First-principles data

MACE-MPA-0+D3(BJ) (machine-learned potential) gives GaIn5N6 (P3m1) an elastic stiffness c44 of 49.47 GPa, a Poisson's ratio νH in the Hill approximation of 0.311, a Vickers hardness predicted by an empirical model of 8.187 GPa, a polycrystalline longitudinal sound velocity of 5.441 km/s, a speed of sound (shear waves, polycrystal) of 2.851 km/s and a ΘD (elastic) of 384.1 K. PET-OMat-S (machine-learned potential) predicts that Co6Ge5SiZr (P6mm) has an elastic stiffness c44 of 78.13 GPa, a Poisson's ratio νH in the Hill approximation of 0.263, a polycrystalline longitudinal sound velocity of 6.096 km/s, a speed of sound (shear waves, polycrystal) of 3.458 km/s and a ΘD (elastic) of 485.8 K. GGA-PBE gives Ir2RhAl3 (P4/mmm) an elastic stiffness c44 of 120.4 GPa, a direction-averaged ωp of 4.279 eV, an in-plane Drude plasma frequency of 4.287 eV, a c-axis Drude plasma frequency of 4.264 eV, a ⟨ρλ⟩ (orientational average) of 21.81 10⁻¹⁶ Ω m² and an in-plane ρλ product of 20.66 10⁻¹⁶ Ω m². r²SCAN predicts that CdSnSb2 (I-42d) has an elastic stiffness c44 of 27.14 GPa, a Poisson's ratio νH in the Hill approximation of 0.294, a polycrystalline longitudinal sound velocity of 3.511 km/s, a speed of sound (shear waves, polycrystal) of 1.896 km/s and a ΘD (elastic) of 192.9 K. SevenNet-l3i5 (machine-learned potential) predicts that N4Sn3 (P31c) has an elastic stiffness c44 of 39.25 GPa. MACE-MPA-0 (machine-learned potential) gives Al2As6B3Ga (P3m1) an elastic stiffness c44 of 31.85 GPa, a Poisson's ratio νH in the Hill approximation of 0.294, a Vickers hardness predicted by an empirical model of 5.412 GPa, a polycrystalline longitudinal sound velocity of 5.220 km/s, a speed of sound (shear waves, polycrystal) of 2.818 km/s and a ΘD (elastic) of 353.6 K. BLYP predicts that NbFeP (F-43m) has an elastic stiffness c44 of 91.93 GPa, a Poisson's ratio νH in the Hill approximation of 0.286, a polycrystalline longitudinal sound velocity of 6.778 km/s, a speed of sound (shear waves, polycrystal) of 3.712 km/s and a ΘD (elastic) of 500.0 K. PET-OMAD-S (machine-learned potential) predicts that MoN2Zr (R-3m) has an elastic stiffness c44 of 201.5 GPa, a Poisson's ratio νH in the Hill approximation of 0.365, a polycrystalline longitudinal sound velocity of 6.865 km/s, a speed of sound (shear waves, polycrystal) of 3.162 km/s and a ΘD (elastic) of 481.1 K. PET-OMAD-S (machine-learned potential) predicts that PbZnTe2 (R-3m) has an elastic stiffness c44 of 21.31 GPa, a Poisson's ratio νH in the Hill approximation of 0.339, a polycrystalline longitudinal sound velocity of 3.031 km/s, a speed of sound (shear waves, polycrystal) of 1.496 km/s and a ΘD (elastic) of 165.6 K. EAM (force field) predicts that Fe5Ni2Pt3 (P4/mmm) has an elastic stiffness c44 of 99.53 GPa, a Poisson's ratio νH in the Hill approximation of 0.380, a polycrystalline longitudinal sound velocity of 4.251 km/s, a speed of sound (shear waves, polycrystal) of 1.868 km/s and a ΘD (elastic) of 273.1 K. MACE-MPA-0 (machine-learned potential) gives KLiNb2O6 (R3) an elastic stiffness c44 of 17.81 GPa, a Poisson's ratio νH in the Hill approximation of 0.262, a polycrystalline longitudinal sound velocity of 4.946 km/s, a speed of sound (shear waves, polycrystal) of 2.807 km/s and a ΘD (elastic) of 375.9 K. GGA-PBEsol predicts that Cl3CsGe (R3m) has an elastic stiffness c44 of 13.33 GPa and a Poisson's ratio νH in the Hill approximation of 0.193. PET-OMAD-S+D3(BJ) (machine-learned potential) predicts that Y2GaAl3N6 (P3m1) has an elastic stiffness c44 of 108.3 GPa, a Poisson's ratio νH in the Hill approximation of 0.252, a polycrystalline longitudinal sound velocity of 8.200 km/s, a speed of sound (shear waves, polycrystal) of 4.720 km/s and a ΘD (elastic) of 719.5 K. SevenNet-0 (machine-learned potential) gives Cu5Ni2 (R-3m) an elastic stiffness c44 of 35.97 GPa, a Poisson's ratio νH in the Hill approximation of 0.374, a polycrystalline longitudinal sound velocity of 4.796 km/s, a speed of sound (shear waves, polycrystal) of 2.150 km/s and a ΘD (elastic) of 321.0 K. MACE-MPA-0 (machine-learned potential) gives C5Hf4Ta (I4/mmm) an elastic stiffness c44 of 208.8 GPa, a Poisson's ratio νH in the Hill approximation of 0.211, a polycrystalline longitudinal sound velocity of 6.797 km/s, a speed of sound (shear waves, polycrystal) of 4.115 km/s and a ΘD (elastic) of 587.7 K. PET-OMat-S (machine-learned potential) predicts that AlBP2 (R3m) has an elastic stiffness c44 of 63.78 GPa, a Poisson's ratio νH in the Hill approximation of 0.229, a Vickers hardness predicted by an empirical model of 10.41 GPa, a polycrystalline longitudinal sound velocity of 8.755 km/s, a speed of sound (shear waves, polycrystal) of 5.189 km/s and a ΘD (elastic) of 676.7 K. PET-OMAD-S (machine-learned potential) gives ordered Cd0.5Zn0.5S (P-4m2) an elastic stiffness c44 of 34.25 GPa, a Poisson's ratio νH in the Hill approximation of 0.338, a polycrystalline longitudinal sound velocity of 4.662 km/s, a speed of sound (shear waves, polycrystal) of 2.304 km/s and a ΘD (elastic) of 275.5 K. PET-MAD-S 1.6 (machine-learned potential) gives F4LuRb (R-3m) an elastic stiffness c44 of 30.13 GPa, a Poisson's ratio νH in the Hill approximation of 0.299, a polycrystalline longitudinal sound velocity of 4.100 km/s, a speed of sound (shear waves, polycrystal) of 2.197 km/s and a ΘD (elastic) of 288.0 K. SevenNet-0 (machine-learned potential) predicts that AlO3Sc (R32) has an elastic stiffness c44 of 94.94 GPa, a Poisson's ratio νH in the Hill approximation of 0.288, a polycrystalline longitudinal sound velocity of 9.165 km/s, a speed of sound (shear waves, polycrystal) of 5.004 km/s and a ΘD (elastic) of 763.6 K. When AlO3Sc (perovskite, Pnma) is measured, the longitudinal speed of sound is 10.08 km/s (isotropic aggregate value) and the transverse speed of sound is 5.72 km/s (isotropic aggregate value). PET-MAD-S 1.6 (machine-learned potential) predicts that ordered LaCl1.5Br1.5 (P-6) has an elastic stiffness c44 of 24.90 GPa. PET-OMAD-S+D3(BJ) (machine-learned potential) gives GaSeTeTl (P3m1) an elastic stiffness c44 of 15.35 GPa. PET-MAD-S 1.6 (machine-learned potential) predicts that InPt6Sb (P4/mmm) has an elastic stiffness c44 of 64.75 GPa, a Poisson's ratio νH in the Hill approximation of 0.355, a polycrystalline longitudinal sound velocity of 3.719 km/s, a speed of sound (shear waves, polycrystal) of 1.761 km/s and a ΘD (elastic) of 232.1 K. PET-OMat-S (machine-learned potential) predicts that GaNiRuTi (P4mm) has an elastic stiffness c44 of 69.36 GPa, a Poisson's ratio νH in the Hill approximation of 0.308, a polycrystalline longitudinal sound velocity of 5.760 km/s, a speed of sound (shear waves, polycrystal) of 3.036 km/s and a ΘD (elastic) of 422.6 K. EAM (force field) gives ordered W0.5Mo0.5Al5 (P312) an elastic stiffness c44 of 14.48 GPa. PET-OMat-S (machine-learned potential) gives Cs4RhAgC4 (P-3m1) an elastic stiffness c44 of 2.27 GPa. revPBE+D3 predicts that ε-InSe (P-6m2) has an elastic stiffness c44 of 14.76 GPa. MACE-MPA-0 (machine-learned potential) gives AlCu3In5 (P3m1) an elastic stiffness c44 of 21.32 GPa. PET-OMat-S (machine-learned potential) gives AsBiMnSr (I4/mmm) an elastic stiffness c44 of 15.54 GPa, a Poisson's ratio νH in the Hill approximation of 0.047, a polycrystalline longitudinal sound velocity of 2.596 km/s, a speed of sound (shear waves, polycrystal) of 1.790 km/s and a ΘD (elastic) of 193.1 K. GGA-PBE predicts that Pd has an elastic stiffness c44 of 73.46 GPa, a Poisson's ratio νH in the Hill approximation of 0.366, a polycrystalline longitudinal sound velocity of 4.505 km/s, a speed of sound (shear waves, polycrystal) of 2.068 km/s and a ΘD (elastic) of 278.4 K. Experiment gives it a C44 of 71.7 GPa (at room temperature, on a single crystal), a Poisson's ratio of 0.39 (296 K, annealed), a longitudinal speed of sound of 4.372 km/s (polycrystal, 293 K), a transverse speed of sound of 1.932 km/s (polycrystal, 293 K) and a Debye temperature of 274 K (bulk value). SevenNet-0 (machine-learned potential) gives ordered Sn0.25Si0.75 (R3m) an elastic stiffness c44 of 21.79 GPa. optB88-vdW gives L12 PbPt3 (Pm-3m) an elastic stiffness c44 of 61.19 GPa, a Poisson's ratio νH in the Hill approximation of 0.381, a polycrystalline longitudinal sound velocity of 3.587 km/s, a speed of sound (shear waves, polycrystal) of 1.575 km/s and a ΘD (elastic) of 202.5 K. DFT-LDA gives ordered GeS0.5Se0.5 (R-3m) an elastic stiffness c44 of 76.81 GPa, a Poisson's ratio νH in the Hill approximation of 0.200, a polycrystalline longitudinal sound velocity of 5.186 km/s, a speed of sound (shear waves, polycrystal) of 3.176 km/s and a ΘD (elastic) of 386.2 K.